Computed values

| formula | symmetry | case | theory | remark | result | experiment |
|---|---|---|---|---|---|---|
| TaS2 | R-3m | sheet, 4 layers | optB88-vdW | - | calculated band gap 0.00 eV | - |
| GaO3Sc | #148 | - | DFT-PBE | - | volume 11.1 Å³ per atom | - |
| Co4Cu5Ni3 | #25 | - | PET-OMat-S (machine-learned potential) | - | bulk modulus 177 GPa | - |
| AlN2Sc | #164 | Cd atom occupying an Al lattice site (site 1 of 2), 1 in 12 | rev-vdW-DF2 | doubtful: it includes the strain energy of another functional's geometry | substitution energy 5.81 eV | - |
| B2ScV (100) | #31 | 4.6 Å film | DFT-PBEsol | - | surface energy 2.74 J/m² | - |
| Al4GeO8 (001) | #12 | 22.7 Å film | vdW-DF-cx | doubtful: it includes the strain energy of another functional's geometry | surface energy 2.11 J/m² | - |
| AlCdGaSe4 | #82 | - | DFT (r2SCAN) | - | calculated band gap 2.18 eV | - |
| lutetium trifluoride (10-10) | #164 | 10.1 Å film | PET-OMat-S (machine-learned potential) | - | surface energy 0.39 J/m² | - |
| SbBr3 | R-3 | Sn substituting for Sb, 1 in 8 | HSE06@PBE | - | calculated widest gap near the Fermi level 1.825 eV; calculated gap between filled and empty levels 0.851 eV; net spin moment of the cell 1 μB; largest spin moment on one atom 0.213 μB | - |
| indium monotelluride | #160 | nanosheet, 1 layer | PBE+D3 | doubtful | hole mass (harmonic mean over directions) 2.564 m_e | - |
| manganese phosphorus triselenide | #12 | nanosheet, 2 layers | rev-vdW-DF2 | - | calculated band gap 0.00 eV | bulk MnPSe3 (R-3): band gap = 2.29 eV (295 K, optical transmission) |
| IInTe | #14 | nanosheet, 2 layers | PBE+D3(BJ) | - | electron effective mass 2.48 electron masses | - |
| orthorhombic palladium monogermanide (010) | - | 3.5 Å film | DFT (r2SCAN) | - | density of states within about 0.4 eV of the Fermi level 0.540 states/eV per atom | - |
| CdIn2Se4 | I-42m | (101) surface, 10.4 Å film | PBE+D3 | - | electron affinity 4.62 eV | - |
| AlCoNi4Si4 | #65 | - | BLYP | - | density of states within about 0.4 eV of the Fermi level 0.367 states/eV per atom | - |
| Sb2SiZn (11-20) | #160 | 4.3 Å film | DFT-PBEsol | - | ionization energy 5.09 eV | - |
| Co4Ru3 (100) | #12 | 8.2 Å film | DFT (LDA) | - | density of states within about 0.2 eV of the Fermi level 1.646 states/eV per atom | - |
| chalcopyrite magnesium silicon nitride (110) | #122 | 4.9 Å film | DFT (LDA) | doubtful: it includes the strain energy of another functional's geometry | surface energy 2.46 J/m² | - |
| hexagonal gadolinia (0001) | - | 11.9 Å film | DFT-PBE | - | largest spin moment on one atom 6.772 μB | - |
| C6Si5Sn | #156 | N atom occupying a C lattice site (site 6 of 6), 1 in 24 | DFT-PBEsol | doubtful | net spin moment of the cell 0.118 μB; largest spin moment on one atom 0.006 μB | - |
| zinc-blende CdSe | F-43m | (110) surface, 8.8 Å film | LAK | doubtful: it includes the strain energy of another functional's geometry | surface energy 0.40 J/m² | - |
| FeNiSi2Y (100) | #119 | 3.8 Å film | PET-OMat-S (machine-learned potential) | - | surface energy 1.81 J/m² | - |
| C2Mo3N2Ti (11-20) | #164 | 7.1 Å film | DFT (LDA) | - | density of states within about 0.2 eV of the Fermi level 0.578 states/eV per atom | - |
| KS2Sb | #15 | neutral S-on-Sb antisite, 32-atom cell, from the pure elements | DFT-PBE | - | formation energy 1.78 eV | - |
| HgGeSe2 | Pmn21 | (100) surface, 3.9 Å film | PET-OMAD-S (machine-learned potential) | - | surface energy 0.24 J/m² | - |
| Ba2SrTi3O9 | P-3m1 | - | rigid-ion Morse (force field) | - | bulk modulus 164 GPa | - |
| Ca3GeO | #74 | neutral H interstitial, 30-atom cell | DFT (r2SCAN) | doubtful | net spin moment of the cell 0.259 μB; largest spin moment on one atom 0.030 μB | - |
| AlCu (11-20) | #166 | 5.5 Å film | DFT-PBEsol | - | density of states within about 0.2 eV of the Fermi level 0.440 states/eV per atom | - |
| spinel iron(II) chromite | - | neutral Fe-site vacancy, 28-atom cell | DFT-PBE | - | mean outward shift of the defect site's first shell of neighbours 0.099 Å; largest shift of a host atom 0.100 Å | - |
| bismuth oxyselenide | #139 | - | DFT-PBEsol | - | lattice constant a 3.874 Å; lattice constant c 12.15 Å; density 9.633 g/cm³; mean distance to the nearest neighbour 2.504 Å; shortest distance between two atoms 2.315 Å | a = 3.891, c = 12.213 Å (diffraction) |
| 1T-platinum(IV) sulfide | #164 | - | HSE06@PBE | - | calculated band gap 0.61 eV | band gap = 0.7 eV (powder, quoted from Hulliger) |
| MoSi4W (100) | #12 | 11.8 Å film | DFT-PBE | - | mean distance to the nearest neighbour 2.569 Å; distance between the film's outermost nuclei 10.32 Å; shortest distance between two atoms 2.531 Å | - |